Ba2Cu2ThS5 (C2/m): calculated and measured properties

Band gap: lab: 1.86 eV (single crystal, single-crystal optical measurement) | calculated: r2SCAN+rVV10 1.00 eV; r2SCAN 1.11 eV; DD-r2SCANH with spin-orbit coupling 2.03 eV; an optimally tuned hybrid with spin-orbit coupling 2.18 eV; HSE06 1.74 eV; N12 1.24 eV; PBEsol 0.71 eV; r2SCANh 1.73 eV
Volume: lab: 23.49 Å³/atom (100 K, diffraction) | calculated: PET-MAD-S 1.6 (machine-learned potential) 24.03 Å³/atom; r2SCANh 24.06 Å³/atom; r2SCAN 24.02 Å³/atom; HSE06 24.15 Å³/atom; PBEsol 22.9 Å³/atom; r2SCAN+rVV10 23.57 Å³/atom